Computed values

trigonal BaCaPt<sub>2</sub>As<sub>2</sub> (P-3m1) by r2SCAN → bare Drude plasma energy 4.72 eV, minimum unscreened ħω_p over polarizations 1.76 eV, lowest bulk plasmon energy 3.26 eV, optical transparency window width ΔE above the plasmon 0.00 eV, plasmonic figure of merit −ε′/ε″ at 633 nm 0.78, fraction of incident sunlight absorbed by an opaque specimen 50 %
tetragonal HfCu<sub>4</sub>Zn<sub>5</sub> (P4/mmm) by r2SCAN → bare Drude plasma energy 6.97 eV, minimum unscreened ħω_p over polarizations 6.19 eV, lowest bulk plasmon energy 14.06 eV, plasmonic figure of merit −ε′/ε″ at 633 nm 2.2, fraction of incident sunlight absorbed by an opaque specimen 25 %, fraction of daylight transmitted by a 10-nm-thick film 48 %
tetragonal Sc<sub>2</sub>Mg<sub>2</sub>Cu<sub>2</sub>AgZn (P-4m2) by r2SCAN → bare Drude plasma energy 4.96 eV, lowest bulk plasmon energy 12.45 eV, plasmonic figure of merit −ε′/ε″ at 633 nm 0.71, fraction of incident sunlight absorbed by an opaque specimen 35 %, fraction of daylight transmitted by a 10-nm-thick film 46 %, hyperbolic spectral bandwidth Δ(ħω) 0.00 eV
tetragonal Sr<sub>2</sub>ScPt<sub>4</sub>Zn<sub>3</sub> (P-4m2) by r2SCAN → bare Drude plasma energy 3.68 eV, minimum unscreened ħω_p over polarizations 3.51 eV, lowest bulk plasmon energy 11.18 eV, plasmonic figure of merit −ε′/ε″ at 633 nm 0.37, fraction of incident sunlight absorbed by an opaque specimen 42 %, fraction of daylight transmitted by a 10-nm-thick film 34 %
Y2RhIn3 (Pmm2) by r2SCAN → bare Drude plasma energy 3.96 eV, minimum unscreened ħω_p over polarizations 2.35 eV, lowest bulk plasmon energy 12.25 eV, plasmonic figure of merit −ε′/ε″ at 633 nm 0.08, fraction of incident sunlight absorbed by an opaque specimen 42 %, fraction of daylight transmitted by a 10-nm-thick film 28 %
orthorhombic Ta<sub>3</sub>SiC (Cmcm) by r2SCAN → bare Drude plasma energy 3.93 eV, minimum unscreened ħω_p over polarizations 3.23 eV, lowest bulk plasmon energy 21.51 eV, fraction of incident sunlight absorbed by an opaque specimen 43 %, fraction of daylight transmitted by a 10-nm-thick film 24 %, hyperbolic spectral bandwidth Δ(ħω) 0.00 eV
tetragonal Y<sub>2</sub>Pt<sub>9</sub>Sb (P4/mmm) by r2SCAN → bare Drude plasma energy 3.06 eV, minimum unscreened ħω_p over polarizations 2.93 eV, lowest bulk plasmon energy 13.03 eV, fraction of incident sunlight absorbed by an opaque specimen 44 %, fraction of daylight transmitted by a 10-nm-thick film 15 %, hyperbolic spectral bandwidth Δ(ħω) 0.00 eV
Mg3Pd2Cu (Cmmm) by r2SCAN → bare Drude plasma energy 7.45 eV, minimum unscreened ħω_p over polarizations 6.73 eV, lowest bulk plasmon energy 11.83 eV, plasmonic figure of merit −ε′/ε″ at 633 nm 2.1, fraction of incident sunlight absorbed by an opaque specimen 20 %, fraction of daylight transmitted by a 10-nm-thick film 44 %
CeIrSi (P213) by r2SCAN → bare Drude plasma energy 1.80 eV, minimum unscreened ħω_p over polarizations 1.66 eV, lowest bulk plasmon energy 14.75 eV, fraction of incident sunlight absorbed by an opaque specimen 47 %, fraction of daylight transmitted by a 10-nm-thick film 23 %, absorptive part ε<sub>2</sub> of the interband dielectric function averaged from 800 to 2500 nm 30
orthorhombic SrIn (Pmma) by r2SCAN → bare Drude plasma energy 4.25 eV, minimum unscreened ħω_p over polarizations 3.03 eV, lowest bulk plasmon energy 10.21 eV, plasmonic figure of merit −ε′/ε″ at 633 nm 0.17, fraction of incident sunlight absorbed by an opaque specimen 37 %, fraction of daylight transmitted by a 10-nm-thick film 27 %
tetragonal BaNi<sub>2</sub>As<sub>2</sub> (I4/mmm) by r2SCAN → bare Drude plasma energy 4.54 eV, minimum unscreened ħω_p over polarizations 2.68 eV, lowest bulk plasmon energy 12.85 eV, fraction of incident sunlight absorbed by an opaque specimen 49 %, fraction of daylight transmitted by a 10-nm-thick film 48 %, hyperbolic spectral bandwidth Δ(ħω) 0.00 eV [experiment: plasma energy = 4.33 eV (roughly, in the basal plane, from the sum rule up to 7,500 cm⁻¹, at 300 K, by optical reflectance, on a single crystal)]
cubic Ba<sub>2</sub>NiPdZn<sub>6</sub> (Fm-3m) by r2SCAN → bare Drude plasma energy 2.89 eV, lowest bulk plasmon energy 10.56 eV, fraction of incident sunlight absorbed by an opaque specimen 51 %, fraction of daylight transmitted by a 10-nm-thick film 20 %, absorptive part ε<sub>2</sub> of the interband dielectric function averaged from 800 to 2500 nm 16
tetragonal Y<sub>2</sub>Mg<sub>3</sub> (P4/mmm) by r2SCAN → bare Drude plasma energy 2.55 eV, minimum unscreened ħω_p over polarizations 1.99 eV, lowest bulk plasmon energy 11.48 eV, plasmonic figure of merit −ε′/ε″ at 633 nm 0.51, fraction of incident sunlight absorbed by an opaque specimen 36 %, fraction of daylight transmitted by a 10-nm-thick film 29 %
tetragonal Ti<sub>2</sub>CrCu (P4/mmm) by r2SCAN → bare Drude plasma energy 4.40 eV, lowest bulk plasmon energy 15.13 eV, fraction of incident sunlight absorbed by an opaque specimen 46 %, fraction of daylight transmitted by a 10-nm-thick film 23 %, hyperbolic spectral bandwidth Δ(ħω) 0.00 eV, absorptive part ε<sub>2</sub> of the interband dielectric function averaged from 800 to 2500 nm 23
Zr3Cu (P4/mmm) by r2SCAN → bare Drude plasma energy 3.46 eV, minimum unscreened ħω_p over polarizations 2.92 eV, lowest bulk plasmon energy 16.18 eV, plasmonic figure of merit −ε′/ε″ at 633 nm 0.42, fraction of incident sunlight absorbed by an opaque specimen 36 %, fraction of daylight transmitted by a 10-nm-thick film 23 %
orthorhombic TaNiSe<sub>3</sub> (Ama2) by r2SCAN+rVV10 → bare Drude plasma energy 2.08 eV, minimum unscreened ħω_p over polarizations 1.13 eV, lowest bulk plasmon energy 8.19 eV, fraction of incident sunlight absorbed by an opaque specimen 60 %, fraction of daylight transmitted by a 10-nm-thick film 40 %, hyperbolic spectral bandwidth Δ(ħω) 0.00 eV
MgPd15In4 (P4/mmm) by r2SCAN → bare Drude plasma energy 4.64 eV, minimum unscreened ħω_p over polarizations 4.07 eV, plasmonic figure of merit −ε′/ε″ at 633 nm 0.29, fraction of incident sunlight absorbed by an opaque specimen 35 %, fraction of daylight transmitted by a 10-nm-thick film 20 %, hyperbolic spectral bandwidth Δ(ħω) 0.00 eV
tetragonal LaAu<sub>2</sub>AlSn (P4/nmm) by r2SCAN → bare Drude plasma energy 4.78 eV, minimum unscreened ħω_p over polarizations 4.41 eV, lowest bulk plasmon energy 12.22 eV, fraction of incident sunlight absorbed by an opaque specimen 43 %, fraction of daylight transmitted by a 10-nm-thick film 25 %, hyperbolic spectral bandwidth Δ(ħω) 0.00 eV
cubic gadolinium hexaboride (GdB<sub>6</sub>) (Pm-3m) by r2SCAN → bare Drude plasma energy 4.98 eV, lowest bulk plasmon energy 1.97 eV, optical transparency window width ΔE above the plasmon 0.00 eV, plasmonic figure of merit −ε′/ε″ at 633 nm 0.17, fraction of incident sunlight absorbed by an opaque specimen 49 %, fraction of daylight transmitted by a 10-nm-thick film 71 %
tetragonal La<sub>4</sub>ZrP<sub>5</sub> (I4) by r2SCAN+rVV10 → bare Drude plasma energy 2.84 eV, minimum unscreened ħω_p over polarizations 2.78 eV, lowest bulk plasmon energy 0.90 eV, optical transparency window width ΔE above the plasmon 0.00 eV, fraction of incident sunlight absorbed by an opaque specimen 63 %, fraction of daylight transmitted by a 10-nm-thick film 39 %
La2YSnC (#123) by r2SCAN → bare Drude plasma energy 3.03 eV, minimum unscreened ħω_p over polarizations 2.98 eV, lowest bulk plasmon energy 12.90 eV, fraction of incident sunlight absorbed by an opaque specimen 55 %, fraction of daylight transmitted by a 10-nm-thick film 32 %, hyperbolic spectral bandwidth Δ(ħω) 0.00 eV
cubic Ti<sub>2</sub>MoAl (Fm-3m) by r2SCAN → bare Drude plasma energy 3.56 eV, lowest bulk plasmon energy 16.81 eV, fraction of incident sunlight absorbed by an opaque specimen 40 %, fraction of daylight transmitted by a 10-nm-thick film 19 %, absorptive part ε<sub>2</sub> of the interband dielectric function averaged from 800 to 2500 nm 41
tetragonal Sc<sub>4</sub>MoRu<sub>5</sub> (P4/mmm) by r2SCAN → bare Drude plasma energy 4.92 eV, minimum unscreened ħω_p over polarizations 2.62 eV, lowest bulk plasmon energy 10.95 eV, fraction of incident sunlight absorbed by an opaque specimen 41 %, fraction of daylight transmitted by a 10-nm-thick film 23 %, hyperbolic spectral bandwidth Δ(ħω) 0.00 eV
Ba2In (I4/mmm) by r2SCAN → bare Drude plasma energy 2.30 eV, lowest bulk plasmon energy 8.25 eV, plasmonic figure of merit −ε′/ε″ at 633 nm 0.33, fraction of incident sunlight absorbed by an opaque specimen 46 %, fraction of daylight transmitted by a 10-nm-thick film 47 %, absorptive part ε<sub>2</sub> of the interband dielectric function averaged from 800 to 2500 nm 28